| Crystal | Space group | System | Theory | Remark | Result | experimental value |
|---|---|---|---|---|---|---|
| ZrTiSnSe₆ | - | nanosheet | DFT (r2SCAN) | - | lattice constant a 3.746 Å; lattice constant b 19.63 Å; mean distance to the nearest neighbour 2.608 Å; height between the outermost atoms 3.286 Å; shortest distance from Se to its first shell of neighbours 2.495 Å; longest distance from Se to its first shell of neighbours 2.820 Å | - |
| rutile (TiO₂) | - | +1.5% equibiaxial strain in (001) | SevenNet-l3i5 (machine-learned potential) | without LO-TO splitting | highest zone-center phonon 736 cm⁻¹ | unstrained TiO2 (rutile, P42/mnm): highest zone-centre phonon 826 cm⁻¹ (Raman) |
| face-centered cubic Ta | - | - | EAM (force field) | doubtful: the cell is unstable against strain in DFT | elastic constant C11 71.28 GPa; elastic constant C12 148.3 GPa; elastic constant C44 69.47 GPa | - |
| Mg₃BiH₃ | Pm3̄m | - | hybrid DFT (HSE06) | - | theoretical band gap 1.75 eV | - |
| PtS | P4₂/mmc | -1.5% equibiaxial strain in (100) | GFN1-xTB (tight binding) | - | lowest optical phonon at the zone centre (negative if imaginary) 76.32 cm⁻¹ | - |
| InAl₃O₆ | R3 | in the GaAl₃O₆ lattice | MACE-MPA-0 (machine-learned potential) | - | bulk modulus 276 GPa | - |
| TaNbW₂S₈ | P6̄m2 | - | GFN1-xTB (tight binding) | - | lowest optical phonon at the zone centre (negative if imaginary) 10.36 cm⁻¹ | - |
| FePtNi₂ | Pmma | - | DFT-PBEsol | - | theoretical band gap 0.00 eV | - |
| ZnSnO3 | R32 | at 5 GPa | r2SCANh | - | theoretical band gap 2.84 eV | ZnSnO3 (R-3) at ambient pressure: optical gap 3.7 eV (at an unstated temperature, by optical absorption) |
| NbCo₂Ge | Fm3̄m | under an applied pressure of 8 GPa | DFT-PBEsol | - | volume 12.3 Å³ per atom | - |
| MnS2 | Fd-3m | +1.5% uniaxial strain along [111] | DFT-PBEsol | - | density of states within about 0.4 eV of the Fermi level 0.388 states/eV per atom; spin polarisation near the Fermi level -10.32 %; largest spin moment on one atom 2.667 μB; energy relative to the unstrained cell 0.570 meV/atom; uniaxial stress, positive in tension 0.806 GPa | unstrained MnS2 (pyrite, Pa-3): ordered moment 5 μB (for Mn) |
| CdZnTe2 | P3m1 | - | PBE+D3(BJ) | without LO-TO splitting | highest zone-center phonon 176 cm⁻¹ | - |
| ScGe₂SbTe₅ | P3m1 | - | rev-vdW-DF2 | doubtful | electron effective mass 0.39 electron masses | - |
| Cs2ClBr | P4/mmm | - | PBEsol+D3(BJ) | - | hole mass (harmonic mean over directions) 0.923 m_e | - |
| β-Sn3N4 | P63/m | - | RPBE+D3 | doubtful: the gap is so narrow that the bands may be inverted | hole mass (harmonic mean over directions) 2.492 m_e | - |
| WTe₂ | - | nanosheet, +1.6% in-plane uniaxial strain perpendicular to the shortest lattice vector | HSE06@PBE | - | electron affinity 3.22 eV | - |